First-principles data

At the HISS level, In3Ga2AsBi4 in R3m shows a computed band gap of 0.00 eV.

According to GW (G0W0@r²SCAN), GeAs2Te4 in R-3m (-1.2% biaxial strain in the (0001) plane) has a computed band gap of 0.46 eV.

At the HSE level, ordered YTe0.5Se0.5 in R3m, rhombohedral (+1.5% axial strain in the [11-20] direction) shows a computed band gap of 0.00 eV.

At the HSE03 level, NaBC in P-6m2 shows a computed band gap of 0.80 eV.

At the HSE level, BaCa3Ge8 in R32 shows a computed band gap of 0.00 eV.

As measured, ZrSiS (P4/nmm) has a band gap of 0 eV (tetragonal layered, metallic, no gap). According to HSE, ZrSiS (zirconium silicon sulfide) in P4/nmm, tetragonal has a computed band gap of 0.00 eV.

According to HSE, IrSnTe in P2_1/c, monoclinic (-1.5% (001) biaxial strain) has a computed band gap of 0.43 eV.

At the GGA-PBEsol level, KYIn2I6 in R3 shows a computed band gap of 2.19 eV.

At the r²SCAN+rVV10 level, AlSiTe3 in P-31m, trigonal shows a computed band gap of 1.39 eV.

According to RS-DDH, YIn2AlN4 in Pm (on the lattice of YGa2AlN4) has a computed band gap of 2.39 eV.

According to sX-LDA, NiRhF6 in R-3, rhombohedral (+2.4% (0001) biaxial strain) has a computed band gap of 2.75 eV.

According to B1WC, Sc5AuS8 in F-43m has a computed band gap of 1.90 eV.

At the HSE12 level, Sr2HFCl2 in P-4m2 shows a computed band gap of 5.98 eV.

According to DD-PBE0, RbLiZnS2 in C2/c, monoclinic has a computed band gap of 4.51 eV.

At the revTPSS level, T′-lanthanum copper oxide in I4/mmm, tetragonal (+2% (001) biaxial strain) shows a computed band gap of 0.00 eV.

At the HSE level, ordered Cs0.5Rb0.5NaSe0.5Te0.5 in P4mm, tetragonal shows a computed band gap of 2.80 eV.

At the vdW-DF3-opt1 level, ordered In0.5Al0.5Se in C2/m, monoclinic (same cell size and shape as InAlS2) shows a computed band gap of 0.00 eV.

According to HSE, MgAs2 in I4122 (on the lattice of CdAs2) has a computed band gap of 1.42 eV.

At the evGW0@r²SCAN level, Ba4PbO5 in I4, tetragonal (+3% biaxial (001) strain at constant perpendicular cell length) shows a computed band gap of 3.72 eV.

At the DFT-LDA level, Rb2SCl6 in Fm-3m (on the lattice of Rb2SeCl6) shows a computed band gap of 1.92 eV.

According to HSE, Mg4YSc3Ir2 in Amm2 (-2.25% biaxial strain in the (010) plane) has a computed band gap of 0.00 eV.

At the PBEsol+SOC level, Ni3Pd in Pm-3m, cubic (same cell size and shape as Ni3Fe) shows a computed band gap of 0.00 eV.

According to r²SCAN, In5NP4 in R3m, rhombohedral (-3% axial strain in the [0001] direction) has a computed band gap of 0.00 eV.

Measurements on Mg2Si (Fm-3m) find a band gap of 0.77 eV (antifluorite, 0 K). At the HLE17 level, Mg2Si in Fm-3m shows a computed band gap of 0.84 eV.

At the HSE level, Ag3InAl2Se6 in I-4 shows a computed band gap of 1.79 eV.

At the r²SCAN level, Ga3BAs4 in R3m, rhombohedral shows a computed band gap of 0.25 eV.

In experiments on unstrained Cu3Pt (disordered fcc (A1), Fm-3m), the band gap is 0 eV (metallic, no gap). According to GGA-PBEsol, Cu3Pt in R-3m, rhombohedral (same cell size and shape as Cu3Ni) has a computed band gap of 0.00 eV.

At the TM level, K2MgZnSTe2 in Cm shows a computed band gap of 2.29 eV.

According to OFR2, BaSrZrNbO6 in F-43m, cubic has a computed band gap of 0.00 eV.

At the DFT-LDA level, ordered Hf0.5Zr0.5O2 in P-4m2, tetragonal (at 10 GPa) shows a computed band gap of 4.14 eV.

At the mTASK level, K2HgSe in Fm-3m, cubic shows a computed band gap of 3.92 eV.

At the DFT-LDA level, Y2S2Se in R-3m, rhombohedral shows a computed band gap of 2.22 eV.